First-principles data

r²SCAN+rVV10 run on NaHSO4·H2O (space group Cc) finished: D_calc = 2.22 g/cm3, ΔE vs. competing phases = -2 meV per atom, cohesive energy per atom = 4.03 eV per atom [measured: density 2.117 g/cm³ (matteuccite, synthetic)]
DFT-PBE run on AlSb finished: D_calc = 4.09 g/cm3, ΔE vs. competing phases = -174 meV per atom, cohesive energy per atom = 3.24 eV per atom [measured: density 4.26 g/cm³ (cubic, 298 K), cohesive energy 3.58 eV per atom (zincblende)]
DFT (r2SCAN) run on Y2NbB4N (space group P63/mmc, No. 194) finished: volume = 11 Å^3/atom
DFT (r2SCAN) run on NaMnInS3 (space group P21, No. 4) finished: energy gain of the lowest magnetic state found (collinear or noncollinear) over the trial's own order = 0.0 meV per magnetic atom, energy lowering due to spin noncollinearity with the structure frozen = 0.0 meV per magnetic atom, noncollinear (NCL) energy gain ΔE vs. the lowest collinear (CL) state = 0.0 meV per magnetic atom, E(lowest coplanar or collinear) − E(noncoplanar) = 0.0 meV per magnetic atom, stabilization energy of the lowest collinear or noncollinear state relative to the ferromagnet = 47 meV per magnetic atom, magnetization allowing for noncollinear spins = 0.00 T
DFT (r2SCAN) run on Y2Co3Al (space group R-3m) finished: maximum on-site magnetic moment = 1.77 μ_B, μ0M = 0.46 T, Fermi-level spin polarization magnitude = 25 %, energetic preference for ferromagnetism over the lowest-lying alternative ordering = 5 meV per magnetic atom
r²SCAN+rVV10 run on CsTaBr6 (space group F-43m) finished: ΔEf = -1.3 eV per atom
DFT-PBE run on Ta3RhB4 (space group Pmmm, No. 47), NM calculation finished: volume = 11 Å^3/atom
r²SCAN+rVV10 run on RaSrI3 (space group Cmc21, No. 36) finished: ΔEf = -1.8 eV per atom
DFT-PBE run on Na3CoO3 (space group P-1) finished: ΔEf = -1.3 eV per atom
DFT (r2SCAN) run on La3Ta2N6 (space group I4/mmm, No. 139) finished: magnetic moment = 0.0 μ_B/atom
HSEsol run on Na2CuSb (space group Cmcm, No. 63) finished: magnetic moment = 0.0 μ_B/atom
DFT (r2SCAN) run on Li11Fe2N7 (space group P1, No. 1) finished: maximum on-site magnetic moment = 1.55 μ_B, μ0M = 0.00 T, energetic preference for ferromagnetism over the lowest-lying alternative ordering = -16 meV per magnetic atom
DFT (r2SCAN) run on Li2VS2 (space group P-3m1, No. 164) finished: volume = 15 Å^3/atom
a fit to the RPA's screening (on r²SCAN's bands) run on AlSbBr6 (space group Cm, No. 8) finished: inverse screening length μ = 1.14 Å⁻¹
DFT (r2SCAN) run on EuSi (space group Cmcm, No. 63) finished: maximum on-site magnetic moment = 6.82 μ_B, μ0M = 1.67 T, Fermi-level spin polarization magnitude = 77 %, energetic preference for ferromagnetism over the lowest-lying alternative ordering = 15 meV per magnetic atom
r²SCANh run on TeO2 (space group P3121, No. 152) finished: volume = 16 Å^3/atom [measured: TeO2 (P41212): volume 14.70 Å³/atom (diffraction)]